Simulation summary

Within r²SCAN, Zr4InGaN2 (P-6m2) is found to have a plasma frequency ωp of 3.38 eV, an rms electron group velocity at EF of 5.17 ×10⁵ m/s, a product of resistivity and mean free path of 23.5 ×10⁻¹⁶ Ω m², a smallest principal plasma frequency of 1.63 eV, a Drude plasma energy (maximum over directions) of 3.97 eV and a ρλ product along the best axis of 17.4 ×10⁻¹⁶ Ω m².

Within r²SCAN, PtRuScZn (Pmmm) is found to have a bare conduction-electron plasma energy Ep of 4.84 eV, a minimum Drude plasma frequency over polarization directions of 4.05 eV, a lowest plasmon excitation energy of 12.67 eV, an opaque-surface solar absorptance α_sol of 44 %, a luminous transmittance T_lum for a 10 nm thin film of 18 % and a width of the photon-energy range with hyperbolic dispersion of 0.00 eV.

Within HSE06, GaNbO4 (Pnc2) is found to have a calculated energy gap of 4.71 eV.

ordered Rb0.5K0.5Cl3 (P2/m) was studied in r2SCAN with spin–orbit coupling, where its SOC-induced valence-band spin splitting equals 0.00 meV, its spin-splitting parameter α of the valence band equals 0.00 eV Å, its conduction-electron spin splitting equals 0.00 meV and its CB spin-splitting coefficient α equals 0.00 eV Å.

C2H6N8O4 (P-1) was studied in r2SCAN+rVV10, where its mean atomic volume equals 9.8 Å³ per atom. In experiments on it, the volume is 10.32 Å³/atom (150 K, diffraction).

Within r2SCAN+rVV10, Ca2Na2S6U (C2/m) is found to have a mean Na Bader volume of 9.4 Å³, a mean Ca Bader volume of 13.2 Å³, a mean U Bader volume of 17.2 Å³ and a mean S Bader volume of 33.7 Å³.

CdIrO6Te (P-31c) was studied in r²SCAN, where its total magnetic moment per atom equals 0.11 μ_B/atom.

Within r²SCAN, BaIO6Y (P312) is found to have an electron mass m* in the basal (ab) plane of 0.63 m₀ and an electron effective mass me* along the c direction of 0.66 m₀.